SevenNet-0 (machine-learned potential) gives Mg2Ag [I4/mmm] an average volume per atom of 19.8 Å3/atom.
TPSS predicts that ordered Ga0.5Al0.5N [Cm] has a theoretical widest gap in the density of states around E_F of 2.896 eV and a theoretical energy gap between occupied and unoccupied states of 2.896 eV.
GGA-PBEsol predicts that AuCu3Sn4 [C2/m] has a lowest zone-center optical phonon frequency (negative if imaginary) of 50.78 cm^-1.
LDA predicts that GeBi2Te4 [R-3m] has a theoretical band gap E_g of 0.49 eV. Measurements on GeBi2Te4 (R-3m) find a band gap of 0.23 eV.
PBEsol+D3(BJ) predicts that the (100) surface plane of AgAuTe [Cmcm] (thickness t = 4.4 Å) has a theoretical minimum direct energy gap of 2.288 eV.
LDA gives the (001) surface of rock-salt ScN [Fm-3m] (6.8 Å film) (remark: doubtful: the gap is so narrow that the bands may be crossed or inverted) a theoretical band gap E_g of 0.07 eV. Experimentally, bulk ScN (Fm-3m) has a band gap of 0.9 eV.
MACE-MPA-0+D3(BJ) (machine-learned potential) gives ordered Hf0.5Zr0.5Br3Cl [P1] an enthalpy of formation of -1.80 eV/atom.
SevenNet-0 (machine-learned potential) predicts that an O dopant on a N site (ON) (site 7 of 8) in ordered Ge0.5Si2.5N4 [Pm] (1/16 substitution) has a substitution energy E_sub of -1.07 eV.
r²SCAN gives a neutral Sc-site vacancy (VSc) in CdSc2O4 [Fd-3m] (simulation box of 28 atoms) a highest spin magnetic moment among all atomic sites of 0.493 Bohr magnetons.
GGA-PBEsol predicts that Pd substituting for Ir in LaIrSi3 [I4mm] (1 in 5) has a substitution energy E_sub of 0.59 eV.
GGA-PBE gives B2 CoFe a Fermi-surface average of v_F of 4.173 10⁵ m/s, a spin polarisation near the Fermi level of -51.95 % and a highest spin magnetic moment among all atomic sites of 2.823 Bohr magnetons. In the lab, it shows an ordered moment of 2.9 μB (for Fe, ordered alloy, neutron diffraction and magnetometer).
GGA-PBEsol gives the (100) surface plane of ThCr2Si2-type BaPd2As2 (thickness t = 8.9 Å) a specific surface energy of 0.76 J/m².
GGA-PBE predicts that L12 PtNi3 has a magnetization M of 0.56 μB per atom. Experimentally, it has a saturation moment per atom of 0.415 μB (Cu3Au type, 0 K, ordered state).
BLYP gives the (11-20) surface plane of AlGaMgO4 [R3m] (thickness t = 4.8 Å) a valence band maximum below the vacuum level of 6.16 eV.
GGA-PBEsol gives Y2BiSbO7 [Imma] a theoretical band gap E_g of 2.69 eV.
HSE06@PBE predicts that wurtzite ZnO has a theoretical band gap E_g of 2.45 eV. In experiments on it, the band gap is 3.37 eV (wurtzite).
GGA-PBE predicts that a 2D slab of ordered Hf0.5Zr0.5SeTe [P2/m] (layer number N = 1) (remark: doubtful) has an electronic DOS in a window of about ±0.2 eV centered on the Fermi energy of 0.184 states/eV per atom.
r²SCAN predicts that Zr2TaC3 [P-3m1] has an electronic DOS in a window of about ±0.4 eV centered on the Fermi energy of 0.230 states/eV per atom.
HSE06@PBE predicts that the (11-20) surface plane of B4 MgSe (thickness t = 4.2 Å) has a theoretical minimum direct energy gap of 4.125 eV. As measured, bulk MgSe (zincblende, F-43m) has a band gap of 4.0 eV.
LDA predicts that the (11-20) surface of wurtzite InAs [P63mc] (4.3 Å film) has a valence band maximum below the vacuum level of 5.41 eV. In experiments on InAs (F-43m), the ionisation energy is 5.3 eV (photoemission threshold).
PET-OMat-S (machine-learned potential) gives a neutral Cd-site vacancy (VCd) (site 3 of 4) in Cd4Zn2S3Se3 [P3m1] (36 atoms per supercell, pure elements as reference) a formation energy E_f of 2.79 eV.
r²SCAN predicts that the (110) surface plane of RuNiAl3 [I4mm] (thickness t = 8.7 Å) has a vacuum work function of 4.65 eV.
r²SCAN gives the (110) surface plane of TiTaSi4 [C2/m] (thickness t = 6.8 Å) a vacuum work function of 3.60 eV.
r²SCAN gives a neutral Si-site vacancy (VSi) (site 1 of 8) in HfTi2NbSi8 [Pm] (24 atoms per supercell, pure elements as reference) a formation energy E_f of 0.32 eV.
SevenNet-l3i5 (machine-learned potential) predicts that spinel ZnAl2Se4 has an average volume per atom of 21.8 Å3/atom. Experimentally, ZnAl2Se4 (I-4) has a volume of 23.58 Å³/atom (diffraction).
PET-MAD-S 1.6 (machine-learned potential) gives the (11-20) surface plane of Li2Mg4CoAu [R-3m] (thickness t = 4.5 Å) a specific surface energy of 0.89 J/m².
LDA predicts that rock-salt ScP [Fm-3m] has an electronic DOS in a window of about ±0.2 eV centered on the Fermi energy of 0.131 states/eV per atom.
PET-OMat-S (machine-learned potential) predicts that the (11-20) surface plane of HfMoCN [P3m1] (thickness t = 4.5 Å) has a specific surface energy of 2.44 J/m².
r²SCAN predicts that a neutral As-site vacancy (VAs) (site 2 of 5) in ordered In0.2Ga0.8As [Cm] (simulation box of 30 atoms) has a highest spin magnetic moment among all atomic sites of 0.072 Bohr magnetons.
GGA-PBE gives Ni3PtGeSi3 [Pm] an electronic DOS in a window of about ±0.4 eV centered on the Fermi energy of 0.322 states/eV per atom and an energy of mixing ΔE_mix (reference states: Ni4GeSi3 and Pt4GeSi3, both in space group Pm) of -1.902 meV per atom.
CHGNet 0.3.0 (machine-learned potential) predicts that the (001) surface plane of orthorhombic SrSnO3 [Pnma] (thickness t = 11.6 Å) has a specific surface energy of 0.89 J/m².
HSE06@PBE gives a 2D slab of ordered BiSbSe1.5Te1.5 [Cm] (layer number N = 1) a theoretical band gap E_g of 1.21 eV.